Simulation summary

## CaWS4 (I41/a)
optB88-vdW results
energy of formation: -1.23 eV/atom

## Na2LiWO3F3 (R3)
r2SCAN+D3(BJ) results
remark: doubtful
hole mass (harmonic mean over directions): 5.399 m_e

## CaNi2Ga (R-3m)
DFT-PBEsol results
remark: without LO-TO splitting
top optical phonon: 277 cm-1

## Sc2ZrN3 (Immm)
rev-vdW-DF2 results
density of states within about 0.2 eV of the Fermi level: 0.189 states/eV per atom

## Nb3MoS8 (R3m)
rVV10 results
volume: 19.5 Å³/atom

## ZnGa2Se4 (P-42m)
PET-OMat-S (machine-learned potential) results
volume: 24.9 Å³/atom

## Zr3Ag3Cu2 (P-62m)
PET-OMAD-S (machine-learned potential) results
energy of formation: -0.10 eV/atom

## PdPtSn2 (Pmn21)
DFT-r2SCAN results
energy of formation: -0.54 eV/atom

## Al3PAs2 (P63mc), -1% [1-100] uniaxial strain
PET-OMAD-S+D3(BJ) (machine-learned potential) results
energy relative to the unstrained cell: 0.653 meV/atom
uniaxial stress, positive in tension: -0.998 GPa

## Li2Ag2SeS (Pm)
PET-OMAD-S (machine-learned potential) results
volume: 18.3 Å³/atom

## Al2AgCu5 (P4/mmm)
DFT-PBEsol results
phonon-limited resistivity at 300 K: 4.8 μΩ cm

## Pb2CdSe3 (P-3m1)
DFT (LDA) results
hole mass (harmonic mean over directions): 0.304 m_e

## In6AsSb5 (Pmm2), using the Ga6AsSb5 cell parameters
DFT-PBEsol results
calculated band gap: 0.31 eV

## RbLiMgO2 (C2/m)
r2SCAN+D3(BJ)-ATM results
calculated band gap: 4.10 eV

## Sc2RuP (Amm2)
DFT-PBEsol results
density: 5.406 g/cm³
mean distance to the nearest neighbour: 2.559 Å
lattice constant a: 3.766 Å
lattice constant b: 3.684 Å
lattice constant c: 9.830 Å
mean distance from the Sc site to its 7 nearest neighbours: 2.751 Å

## TiTe2 (P63mc), +4.5% biaxial strain in the (0001) plane
HSE06+D3(BJ) results
remark: without LO-TO splitting
top optical phonon: 287 cm-1

## 1T-HfSe2 (P-3m1)
r2SCAN+D3(BJ) results
calculated band gap: 0.82 eV
experiment: band gap = 1.13 eV (n-type)

## Ag6Si (C2/m)
DFT-HSE06 results
density of states within about 0.2 eV of the Fermi level: 0.212 states/eV per atom

## K2HfTeO6 (Fm-3m)
HSE06+BSE results
binding energy of the lowest direct exciton: 0.612 eV
refractive index at 589 nm with excitons: 1.998

## Ni6Zn2C (Fm-3m)
DFT-r2SCAN results
phonon-limited resistivity at 300 K: 14.0 μΩ cm

## In6Te5S (Cm)
PBEsol+D3(BJ) results
hole mass (harmonic mean over directions): 0.104 m_e
energy of mixing from InTe and InS in the R-3m structure: 11.46 meV/atom

## In2S (Cmcm)
PET-OMat-S (machine-learned potential) results
lowest optical phonon at the zone centre (negative if imaginary): 26.07 cm⁻¹

## ordered CsSrSb0.5As0.5 (P4mm)
DFT-r2SCAN results
mean electron mass: 0.25 m_e

## tetragonal YC2, -2% (001) biaxial strain
HISS results
volume: 13.3 Å³/atom
experiment: unstrained YC2 (I4/mmm): volume = 13.95 Å³/atom (diffraction)